* 8H-ZnS, biaxial ε_∥ = -4.5%, (0001) plane: PBEsol+D3(BJ) volume 18 Å³ per atom [observed: unstrained ZnS (8-layer polytype, P63mc): volume 19.71 Å³/atom (diffraction)]
* In4Ga4SSe7 (space group P3m1), 2 GPa: HSE06@PBE calculated band gap 1.2 eV
* Fe3Ni2 (space group P4/mmm), biaxial ε_∥ = +1.2%, (001) plane: EAM (force field) (remark: doubtful: it relaxed to a cell whose proportions differ from the given one's by over 8%) energy difference ΔE with respect to the unstrained lattice 0.781 meV atom⁻¹, average of the two in-plane principal stresses (tension taken as positive) 0.961 GPa
* beta-Zr (space group Im-3m), at 1 GPa: PBE volume 23 Å³ per atom [observed: Zr (Im-3m) at ambient pressure: volume 23.72 Å³/atom (diffraction)]
* CdZnCl4, sheet, biaxially strained in plane by +2%: PET-OMat-S (machine-learned potential) (remark: without LO-TO splitting) maximum zone-center phonon frequency (no LO-TO splitting) 228 cm⁻¹
* SrCa2F6 (space group P-3m1): PBE+D3(BJ) average electron effective mass 0.54 m0
* BaCoAgIn2 (space group I4mm): SevenNet-0 (machine-learned potential) bulk modulus 46 GPa
* L12 Pt3Ni: EAM (force field) bulk modulus 265 GPa
* In2Ga2AlN5 (space group I-4m2): GFN1-xTB (tight binding) volume 14 Å³ per atom
* GeTe, sheet: PW91 calculated band gap 1.0 eV
* CoAl (space group P-6m2): PBE crystallographic density D_x 5.802 g/cm3, mean nearest-neighbour (NN) spacing 2.467 Å, a 2.737 Å, unit cell dimension c 3.790 Å, mean distance d_avg of the 12 nearest atoms from the Al site 2.602 Å [observed: CoAl (Pm-3m): density 6.04 g/cm³]
* SnSe2, sheet, +1.2% uniaxial strain in its plane, at right angles to a shortest lattice vector: PBE mean nearest-neighbour (NN) spacing 2.744 Å, vertical distance between the top and bottom atoms 3.181 Å, shortest bond length from Se to its first coordination sphere 2.744 Å, longest Se bond length in the first coordination shell 2.763 Å, in-plane transverse strain -0.277 %
* ZnSiN2 (space group R3m), 3 GPa: PBE+D3(BJ) (remark: doubtful) average electronic part of the relative permittivity 5.892
* Zn3S2Se (space group P3m1), biaxial ε_∥ = -1.2%, (11-20) plane: Stillinger-Weber (force field) volume 21 Å³ per atom
* HfZr3S8 (space group P-43m): SevenNet-0+D3(BJ) (machine-learned potential) formation energy per atom -1.6 eV/atom
* Ge2SbScSe5, sheet, biaxially strained in plane by -1%: r2SCAN (remark: doubtful) ionisation energy 4.7 eV
* rock-salt YSb (space group Fm-3m), on the lattice of YBi: PBEsol bulk modulus 51 GPa [observed: YSb (Fm-3m): bulk modulus 58 GPa (synchrotron powder X-ray diffraction under pressure)]
* LuAlHfO5 (space group Amm2), 2 GPa: PBEsol volume 13 Å³ per atom
* MgCd2O3 (space group P-3m1): PBE (remark: without LO-TO splitting) maximum zone-center phonon frequency (no LO-TO splitting) 480 cm⁻¹
* Fe2AlO4 (space group R3m): PBE+U maximum spin magnetic moment on a single atom 4.300 μ_B
* Zn2SnGeO6 (space group R3), biaxial ε_∥ = -0.8%, (10-10) plane: PBEsol calculated band gap 1.5 eV
* Ir2GeSi (space group P2_1), biaxial ε_∥ = -1.5%, (001) plane: PET-MAD-S 1.6 (machine-learned potential) volume 14 Å³ per atom
* MnBO3 (space group R-3): LDA maximum spin magnetic moment on a single atom 4.151 μ_B
* PbGa2O4 (space group Ama2): PW91 (remark: doubtful: it includes the strain energy of another functional's geometry) formation energy per atom -1.6 eV/atom